Calculated properties

ordered As2SSeBr1.5Cl0.5 [Pm, no. 6] by MACE-MPA-0+D3(BJ) (machine-learned potential) → volume 27 Å³ per atom
Mg4SiGe3N8 [P1] by PBE+D3 (remark: doubtful: it includes the strain energy of another functional's geometry) → energy of formation -0.8 eV per atom
GeSb2S4 [R3m, no. 160], point defect Ge_Sb (q = 0) (site 2 of 2), 28-atom cell by rev-vdW-DF2 → mean outward shift of the defect site's first shell of neighbours -0.033 Å, largest shift of a host atom 0.141 Å
HfZr3O8 [I-42m], neutral Zr interstitial, 24-atom cell, from the pure elements by SevenNet-l3i5+D3(BJ) (machine-learned potential) → defect formation energy 3.3 eV
ordered Si0.5Ge0.5 [Pmm2, no. 25], (010) slab, 13.9 Å film, hydrogen-capped by rVV10 → electron affinity 3.7 eV
TeSe5 [P1, no. 1], point defect Sb_Se (site 3 of 5), 1 in 25 by PBEsol (remark: doubtful: the cells may differ in a second way, such as a distortion that only some of them made, so their differences needn't come from the stated change) → mean distance from the doped site to its 2 nearest neighbours 2.779 Å
ordered Ta0.5Nb0.5SSe [P3m1, no. 156], point defect As_S (next to 3 Nb), 12.5% As by optB88-vdW → density of states within about 0.4 eV of the Fermi level 0.648 states/eV per atom
SnGe2S3Se3 [P31m, no. 157] by r2SCAN+D3(BJ)-ATM → highest zone-centre vibration of the computed cell 349.3 cm⁻¹, energy of mixing from GeSSe and SnSSe in the P3m1 structure 13.23 meV/atom
PbSnS2 [P4/mmm, no. 123], (110) slab, 8.8 Å film by SevenNet-l3i5 (machine-learned potential) → surface energy 0.2 J/m²
TaMoN2 [P-6m2], neutral Mo vacancy, 36-atom cell by PBEsol → density of states within about 0.4 eV of the Fermi level 0.208 states/eV per atom
HfCaSi2 [Amm2, no. 38] by LDA → lowest optical phonon at the zone centre (negative if imaginary) 162.7 cm⁻¹
CdZn2Hg3S3Se3 [P31m, no. 157], (10-10) slab, 6.2 Å film by r2SCAN → surface energy 0.3 J/m²
wurtzite cadmium(II) telluride, (10-10) slab, 7.9 Å film by PBE → electron affinity 3.7 eV [experiment: CdTe (zinc blende, F-43m): electron affinity 4.28 eV (300 K)]
ordered SnS1.5Te0.5 [Imm2, no. 44] by PBE → density of states within about 0.4 eV of the Fermi level 0.170 states/eV per atom
ordered MoS0.25Se1.75 [Pm, no. 6], point defect Se_Mo (q = 0) (site 1 of 4), 24-atom cell, from the pure elements by r2SCAN+rVV10 (remark: doubtful: it includes the strain energy of another functional's geometry) → defect formation energy 5.9 eV
wurtzite CdS [P63mc], (11-20) surface, 4.1 Å film by PBEsol+D3 → ionization potential 6.1 eV [experiment: CdS (P63mc): ionisation energy 7.26 eV (photoemission)]
VWS2Se2 [P3m1, no. 156] by LDA (VWN) → density of states within about 0.4 eV of the Fermi level 0.436 states/eV per atom
ordered SnS0.5Se1.5 [Pm, no. 6], 2D sheet, 2 layers by r2SCAN+rVV10 → calculated band gap 1.0 eV
ordered GaTe0.5Se0.5 [R3m, no. 160] by PBE+D3(BJ) → lattice constant a 3.938 Å, lattice constant c 24.19 Å, density 5.305 g/cm³, mean distance to the nearest neighbour 2.517 Å, mean distance from Ga to its 4 nearest neighbours 2.551 Å
FeB-type hafnium monosilicide, point defect Ta_Hf, 1 in 16 by r2SCAN → lattice constant a 6.845 Å, lattice constant b 3.763 Å, lattice constant c 5.214 Å, mean distance from the doped site to its 7 nearest neighbours 2.713 Å, change in volume per atom -0.820 %
TaRe2 [I4/mmm], (110) surface, 4.5 Å film by PBE (remark: doubtful: it includes the strain energy of another functional's geometry) → surface energy 2.7 J/m²
CdCl2-type nickelous iodide, 2D sheet, 2 layers by PBEsol (remark: not the ground state) → ionization potential 5.1 eV
NbTiCaBaO6 [Pmmm, no. 47] by MACE-MPA-0 (machine-learned potential) → energy of formation -3.0 eV per atom
B2 CoAl [Pm-3m], (110) surface, 8.1 Å film by PBE → surface energy 2.2 J/m²